DFT results

With PBEsol, we obtain for Sn$_{2}$SeTe (P$\bar{6}$m2, No. 187) a volume of 29.0 Å³/atom.

With PBEsol, we obtain for CSi3 (Imm2) a density of 2.712 g/cm³, a mean distance to the nearest neighbour of 1.976 Å, a lattice constant a of 3.353 Å, a lattice constant b of 11.48 Å, a lattice constant c of 6.123 Å and a mean distance from the C site to its 4 nearest neighbours of 1.922 Å.

With PBE, we obtain for CaCrAl$_{9}$ (P6$_{3}$/mmc, No. 194) a calculated gap between filled and empty bands at the mesh's k-points, which can be wider than the band gap (0 if under 0.1 eV) of 0.00 eV.

With r2SCAN, we obtain for Cs$_{2}$Ni$_{2}$Cl$_{3}$I$_{3}$ (Cm, No. 8) (spins ferromagnetic) a largest spin moment on one atom of 1.504 μB.

Calculations on Mn$_{2}$HgTe$_{3}$ (I$\bar{4}$m2, No. 119) (spins alternating (110) planes) with PBEsol yield a volume of 30.6 Å³/atom.

With PBEsol, we obtain for NaCsGeH$_{6}$ (F$\bar{4}$3m, No. 216) a bulk modulus of 21 GPa.

Calculations on SnSiO4 (Cmmm) (on the lattice of GeSiO4) with PBEsol yield a hole mass (harmonic mean over directions) of 1.181 m_e.

With PBEsol, we obtain for Fe$_{2}$CoNi (P$\bar{6}$m2, No. 187) (+2% biaxial strain in the (11-20) plane, other dimensions held) a mean distance to the nearest neighbour of 2.453 Å, a shortest distance from Fe to its first shell of neighbours of 2.453 Å and a longest distance from Fe to its first shell of neighbours of 2.538 Å.

Calculations on lanthanum(III) oxide (P$\bar{3}$m1, No. 164) (+2.4% biaxial strain in the (10-10) plane) with r2SCAN+D4 yield a volume of 16.7 Å³/atom. Measurements on unstrained La2O3 (Ia-3) find a volume of 18.62 Å³/atom (diffraction).

With PBE, we obtain for a two-dimensional crystal of HfPt$_{2}$SSe$_{5}$ (-1% uniaxial strain along a shortest lattice vector) a lattice constant a of 3.691 Å, a lattice constant b of 18.74 Å, a mean distance to the nearest neighbour of 2.522 Å, a height between the outermost atoms of 3.217 Å, a shortest distance from Hf to its first shell of neighbours of 2.517 Å and a longest distance from Hf to its first shell of neighbours of 2.765 Å.

Calculations on copper (Fm$\bar{3}$m, No. 225) with revPBE yield a bulk modulus of 127 GPa. When Cu (Fm-3m) is measured, the bulk modulus is 137.8 GPa.

With LAK, we obtain for alpha-lithia (+2% biaxial strain in the (111) plane) a volume of 8.1 Å³/atom. As measured, unstrained Li2O (Fm-3m) has a volume of 8.19 Å³/atom (diffraction).